Q: What does DFT (r2SCAN) give for DyPtAs (dysprosium platinum arsenide) (space group P6_3/mmc, hexagonal)?
A: The plasma energy is 3.0 eV, the root mean square Fermi speed is 0.56 ×10⁶ m/s, the states of both spins at Fermi level is 0.22 per eV per atom, the electron phonon coupling lambda is 0.33, the transport electron phonon coupling is 0.35 and the phonon energy below which half of the transport coupling lies is 9.9 meV.

Task: estimate the DFT (r2SCAN) result for cubic Ti2C.
Answer: plasma energy 2.7 eV, root mean square Fermi speed 0.31 ×10⁶ m/s, states of both spins at Fermi level 0.39 per eV per atom, electron phonon coupling lambda 0.18, transport electron phonon coupling 0.22 and phonon energy below which half of the transport coupling lies 32 meV

Q: What does PBEsol + SOC give for Pt2Si (platinum silicide) (space group I4/mmm, tetragonal)?
A: The plasma energy is 6.7 eV, the root mean square Fermi speed is 0.99 ×10⁶ m/s, the states of both spins at Fermi level is 0.26 per eV per atom, the electron phonon coupling lambda is 0.27, the transport electron phonon coupling is 0.24 and the phonon energy below which half of the transport coupling lies is 10 meV.

Q: What does DFT (r2SCAN) give for HfZr3C4 (space group Pm-3m)?
A: The plasma energy is 3.1 eV, the root mean square Fermi speed is 0.64 ×10⁶ m/s, the states of both spins at Fermi level is 0.12 per eV per atom, the electron phonon coupling lambda is 0.18, the transport electron phonon coupling is 0.20 and the phonon energy below which half of the transport coupling lies is 55 meV.

Q: What does DFT (r2SCAN) give for intermetallic NiRh4Zn5 (space group P4/mmm, tetragonal)?
A: The plasma energy (a) is 6.4 eV and the plasma energy (c) is 4.8 eV.

Q: What does DFT (r2SCAN) give for Hf3Te2 (hafnium telluride) (space group I4/mmm, tetragonal)?
A: The plasma energy (a) is 3.6 eV and the plasma energy (c) is 0.91 eV.

Task: estimate the PBEsol + SOC result for PtSi (space group Cmcm).
Answer: plasma energy (a) 3.3 eV, plasma energy (b) 2.2 eV and plasma energy (c) 3.4 eV
Experimentally, PtSi (Pnma) has a plasma energy of 3.69 eV (film, IR ellipsometry).

Task: estimate the PBEsol + SOC result for Lu4Ir7Ge6 (lutetium iridium germanide) (space group Im-3m, cubic).
Answer: plasma energy 2.5 eV, root mean square Fermi speed 0.33 ×10⁶ m/s, coupling weighted logarithmic mean phonon energy 15 meV, coupling weighted root mean square phonon energy 18 meV, lambda times mean square phonon energy 80 meV² and phonon energy below which half of lambda lies 16 meV